DFT results

PBE+U run on LiPdVO4 (space group Imma) finished: mean atomic volume = 13.8 A^3/atom
MACE-MPA-0 (machine-learned potential) run on Cd2ZnSSe2 (space group I-4m2) finished: mean atomic volume = 26.7 A^3/atom
PBE run on Ga2NP (space group P3m1), under biaxial strain of +1.5% in the (0001) plane finished: mean atomic volume = 16.5 A^3/atom
r2SCAN run on ZrNbCN (space group Pmm2) finished: mean atomic volume = 12.1 A^3/atom
TPSS run on CaGa2 (space group Fd-3m) finished: mean atomic volume = 20.5 A^3/atom
PBEsol run on Sr2HfTiO6 (space group P4/mmm), uniaxial strain ε = -3% along [100] finished: mean atomic volume = 12.6 A^3/atom
PBEsol run on K3TaNb2O9 (space group Cm) finished: mean atomic volume = 12.8 A^3/atom
RPBE run on NaO (space group P42/mmc) finished: mean atomic volume = 17.6 A^3/atom; vs expt.: NaO (P-62m): volume 12.40 Å³/atom (diffraction)
PET-OMat-S+D3(BJ) (machine-learned potential) run on gamma-Si3N4 (space group Fd-3m) finished: mean atomic volume = 8.3 A^3/atom; vs expt.: Si3N4 (P63/m): volume 10.40 Å³/atom (295 K, diffraction)
r2SCAN run on Y2Mg3Ag5 (space group Amm2) finished: mean atomic volume = 22.1 A^3/atom
MACE-MPA-0 (machine-learned potential) run on GaAl2N3 (space group Cmc21), -2.4% biaxial strain in the (001) plane finished: mean atomic volume = 10.6 A^3/atom
bond-order (force field) run on Cd3SeTe2 (space group P3m1), at 1.5 GPa finished: mean atomic volume = 30.6 A^3/atom
PBEsol run on RuCuAl (space group Fmmm) finished: mean atomic volume = 13.2 A^3/atom
PBE run on Ag3Zn3Sn2 (space group Pmm2) finished: mean atomic volume = 19.5 A^3/atom
r2SCAN run on WMoC2 (space group Pmm2) finished: mean atomic volume = 10.4 A^3/atom
PBEsol run on InGa2Al2As5 (space group I-4m2), +2% biaxial strain in the (001) plane finished: mean atomic volume = 24.3 A^3/atom
rigid-ion Morse (force field) run on Zr2TiSiO8 (space group Cmmm), uniaxial strain ε = -3% along [100] finished: mean atomic volume = 10.9 A^3/atom
PBEsol run on MoCr6Co (space group P-6m2) finished: mean atomic volume = 11.8 A^3/atom
PET-OMAD-S (machine-learned potential) run on Mg3Cd3S5Se (space group P3m1) finished: mean atomic volume = 19.0 A^3/atom
PBEsol run on MgZn2O3 (space group Cm) finished: mean atomic volume = 11.8 A^3/atom
PBEsol run on PdFe (space group R-3m) finished: mean atomic volume = 13.2 A^3/atom
MACE-MPA-0+D3(BJ) (machine-learned potential) run on Ga4TeSeS2 (space group P3m1) finished: mean atomic volume = 24.1 A^3/atom
PET-OMat-S (machine-learned potential) run on ordered Hf0.5Ti0.5O2 (space group P21), uniaxial strain ε = +1% along [001] finished: mean atomic volume = 10.9 A^3/atom
PBEsol run on FeB-type TiSi (space group Pnma), +2% biaxial strain in the (100) plane finished: mean atomic volume = 14.8 A^3/atom
EAM (force field) run on TiAl2 (space group Cmmm) finished: mean atomic volume = 16.6 A^3/atom; vs expt.: volume 16.09 Å³/atom (diffraction)
GFN1-xTB (tight binding) run on B2NAs (space group R3m) finished: mean atomic volume = 9.7 A^3/atom
PET-MAD-S 1.6 (machine-learned potential) run on In2Ga2As3Sb (space group Pm), under biaxial strain of +3% in the (001) plane finished: mean atomic volume = 28.1 A^3/atom
r2SCAN run on Mg5ZnO6 (space group P31m), under biaxial strain of +2% in the (10-10) plane finished: mean atomic volume = 12.0 A^3/atom
PBEsol run on WRuIrCo (space group Pmmm), uniaxial strain ε = +0.75% along [100] finished: mean atomic volume = 13.3 A^3/atom
Stillinger-Weber (force field) run on ordered ZnS0.5Se0.5 (space group P-4m2), under biaxial strain of +1.5% in the (001) plane finished: mean atomic volume = 21.8 A^3/atom
MACE-MPA-0 (machine-learned potential) run on ordered Sc0.5Al0.5N (space group R-3m) finished: mean atomic volume = 10.0 A^3/atom
r2SCAN+D3(BJ) run on LiBGeO4 (space group I-4), under biaxial strain of +2.4% in the (001) plane finished: mean atomic volume = 10.1 A^3/atom; vs expt.: unstrained LiBGeO4 (I-4): volume 9.99 Å³/atom (diffraction)